Computed values

| formula | space group | case | measured | method | result |
|---|---|---|---|---|---|
| La2Rh | Fm-3m | - | - | LDA | formation energy -0.42 eV per atom |
| Ba6SnPb2Ge3 | C2 | - | - | r2SCAN | density of states within about 0.4 eV of the Fermi level 0.397 states/eV per atom; highest zone-centre vibration of the computed cell 154.5 cm⁻¹; energy of mixing from Ba2SnGe and Ba2PbGe in the Amm2 structure -0.034 meV/atom |
| bromellite (beryllia) | - | +1.2% uniaxial strain along [1-100] | - | SevenNet-0 (machine-learned potential) | energy relative to the unstrained cell 1.085 meV/atom; uniaxial stress, positive in tension 4.081 GPa |
| MgBi2O6 | P-31m | - | - | SevenNet-0 (machine-learned potential) | bulk modulus 87 GPa |
| BaCdPb | P63/mmc | - | - | HSE06 | bulk modulus 28 GPa |
| Cu2HgSnSe2STe | Cm | - | - | HSE06 | highest zone-centre vibration of the computed cell 320.4 cm⁻¹; energy of mixing from Cu2HgSnSe3Te and Cu2HgSnS3Te in the Cm structure -3.226 meV/atom |
| HfTaNb2N4 | P4mm | - | - | r2SCAN+SOC | volume 10.9 Å³ per atom |
| LiMoOsIn | F-43m | - | - | PET-MAD-S 1.6 (machine-learned potential) | volume 15.3 Å³ per atom |
| TaRh | Cmcm | - | - | PBEsol+DMFT | largest lasting moment of a d shell in the paramagnet 0.044 μB; largest instantaneous moment of a d shell 1.252 μB; mass enhancement of the quasiparticles 1.033 |
| LaYCo2 | Amm2 | - | - | r2SCAN | magnetic moment 0.28 μB per atom |
| Sb2O3 | P21/c | -1.2% biaxial strain in the (010) plane | unstrained Sb2O3 (Fd-3m): optical gap = 4.0 eV (roughly, for indirect transitions, at an unstated temperature, by optical measurements) | GW (G0W0 from HSE06) | theoretical band gap 3.71 eV |
| Nb2Te | P4/nmm | - | - | r2SCAN+D3(BJ)-ATM | volume 21.6 Å³ per atom |
| Ti2TaMo3 | Cmmm | - | - | PET-OMAD-S (machine-learned potential) | formation energy -0.09 eV per atom |
| BeZn2S3 | Imm2 | at 6 GPa | - | PET-OMAD-S (machine-learned potential) | volume 16.3 Å³ per atom |
| Te (tellurium) | Pm-3m | at 3 GPa | - | LDA (VWN) | density of states within about 0.2 eV of the Fermi level 0.529 states/eV per atom; mean Fermi velocity 16.40 10⁵ m/s; Drude plasma energy (mean over directions) 11.27 eV; resistivity times mean free path, ρλ (mean over directions) 6.367 10⁻¹⁶ Ω m² |
| In4Al2P3Sb3 | P3m1 | +1.6% uniaxial strain along [11-20] | - | PBEsol | theoretical band gap 0.00 eV |
| Fr2LuAgI2Br4 | I4/mmm | - | - | r2SCAN | electron effective mass 0.27 electron masses |
| epsilon-FeSi-type nickel monosilicide | - | +2.4% uniaxial strain along [111], other dimensions held | unstrained NiSi (Pnma): band gap = 0 eV (metallic, no gap) | HSEsol | theoretical band gap 0.00 eV |
| SrCa2In2As4 | C2/m | - | - | PET-OMat-S (machine-learned potential) | shear modulus (Hill average) 20.76 GPa; Young's modulus (Hill average) 51.87 GPa; highest zone-centre vibration of the computed cell 210.1 cm⁻¹; energy of mixing from Sr3In2As4 and Ca3In2As4 in the C2/m structure 5.980 meV/atom; Poisson's ratio (Hill average) 0.249; longitudinal speed of sound in a polycrystal 3.798 km/s |
| CuAgWS4 | I222 | - | - | rVV10 | bulk modulus 29 GPa |
| ZrHf2S2Se4 | P-3m1 | - | - | r2SCAN+rVV10 | lowest optical phonon at the zone centre (negative if imaginary) 19.25 cm⁻¹ |
| Cd2Zr3O8 | C2/m | -1.6% uniaxial strain along [001] | - | PBEsol | energy relative to the unstrained cell 1.972 meV/atom; uniaxial stress, positive in tension -2.714 GPa |
| Rb2AuH5 | I4mm | +3.6% biaxial strain in the (001) plane, other dimensions held | - | HSE06 | mean distance to the nearest neighbour 2.043 Å; shortest distance from Rb to its first shell of neighbours 3.116 Å; longest distance from Rb to its first shell of neighbours 3.249 Å |
| Rh3Cu6InSn2 | C2/m | - | - | r2SCAN+D3(BJ)-ATM | formation energy -0.18 eV per atom |
| YScO4 | Cm | +2% biaxial strain in the (010) plane | - | r2SCAN | theoretical band gap 3.94 eV |
| CsIO3 (cesium iodate) | R3m | - | volume = 20.37 Å³/atom (296 K, diffraction) | r2SCAN | volume 20.6 Å³ per atom |
| Zr2AuAs4 | P-4m2 | - | - | PET-OMat-S (machine-learned potential) | elastic constant C44 41.25 GPa; Poisson's ratio (Hill average) 0.324; longitudinal speed of sound in a polycrystal 4.495 km/s; transverse speed of sound in a polycrystal 2.292 km/s; elastic Debye temperature 282.0 K |
| HgInBiSe | R3m | - | - | PET-OMAD-S (machine-learned potential) | lowest optical phonon at the zone centre (negative if imaginary) 17.63 cm⁻¹ |
| LiAgGa2S4 | I-4 | - | - | MACE-MPA-0 (machine-learned potential) | elastic constant C44 30.74 GPa; Poisson's ratio (Hill average) 0.312; longitudinal speed of sound in a polycrystal 4.586 km/s; transverse speed of sound in a polycrystal 2.397 km/s; elastic Debye temperature 287.6 K |
| FePtNi | I4mm | - | - | MACE-MPA-0 (machine-learned potential) | shear modulus (Hill average) 83.88 GPa; Young's modulus (Hill average) 221.6 GPa; elastic constant C11 344.0 GPa; elastic constant C12 103.5 GPa; elastic constant C13 175.1 GPa; elastic constant C33 261.0 GPa |
| Hf3TiRh4As4 | P-43m | - | - | r2SCAN+rVV10 | electron effective mass 0.49 electron masses |
| TiZn | P4/mmm | - | - | PBEsol+DMFT | largest lasting moment of a d shell in the paramagnet 0.487 μB; largest instantaneous moment of a d shell 1.772 μB; mass enhancement of the quasiparticles 1.527 |